Computed values

Compound & Space group & Case & Functional & Remark & Result & experiment \\
\hline
2H-ZnS & - & under uniaxial strain of +1.5% in the [1-100] direction & DFT-PBEsol & - & volume 19.4 Å³ per atom & unstrained ZnS (P63mc): volume = 19.81 Å³/atom (diffraction) \\
Zr5In3 & Cmmm & on the lattice of Ti5In3 & DFT-HSE06 & - & calculated band gap 0.00 eV & - \\
ZrRb2Cl4Br2 & I4/m, No. 87 & - & DFT (LDA) & - & volume 27.7 Å³ per atom & - \\
Cu3Ti2Hf & P-3m1, No. 164 & - & DFT-HSE06 & - & calculated band gap 0.00 eV & - \\
CdPb4STe4 & R3m, No. 160 & - & DFT-r2SCAN & without LO-TO splitting & highest zone-center phonon 189 cm⁻¹ & - \\
alpha-quartz SiO2 & P3221, No. 154 & - & PET-OMAD-S (machine-learned potential) & - & shear modulus (Hill average) 40.87 GPa; Young's modulus (Hill average) 87.56 GPa; elastic constant C11 79.69 GPa; elastic constant C12 6.73 GPa; elastic constant C13 10.69 GPa; elastic constant C33 91.73 GPa & shear modulus = 45 GPa (quartz, isotropic polycrystalline average), Young's modulus = 75.8 GPa (quartz, single crystal, whisker, 2-10 micron), C11 = 86.74 GPa (alpha quartz, single crystal), C12 = 7 GPa (α quartz, single crystal), C13 = 11.9 GPa (experiment quoted from Kushibiki et al.), C33 = 107.2 GPa (α-quartz, 298 K, constant electric field) \\
AlGa3N2P2 & P3m1 & - & DFT-HSE06 & - & shear modulus (Hill average) 64.74 GPa; Young's modulus (Hill average) 164.2 GPa; elastic constant C11 200.0 GPa; elastic constant C12 68.23 GPa; elastic constant C13 65.79 GPa; elastic constant C33 269.8 GPa & - \\
SrCu2 & Fd-3m & - & MS-PBEl & - & density of states within about 0.2 eV of the Fermi level 0.687 states/eV per atom & - \\
ordered WGe0.5Si1.5 & P4/mmm, No. 123 & - & PET-OMAD-S (machine-learned potential) & - & formation energy -0.32 eV per atom & - \\
VZrTaN3 & P-6, No. 174 & - & SevenNet-0 (machine-learned potential) & - & bulk modulus 240 GPa & - \\
BiSc3SbTe & C2/c, No. 15 & - & r2SCAN+SOC & - & calculated band gap 0.00 eV & - \\
Nb2Hf2CN2 & Imm2, No. 44 & - & PET-OMat-S (machine-learned potential) & - & bulk modulus 228 GPa & - \\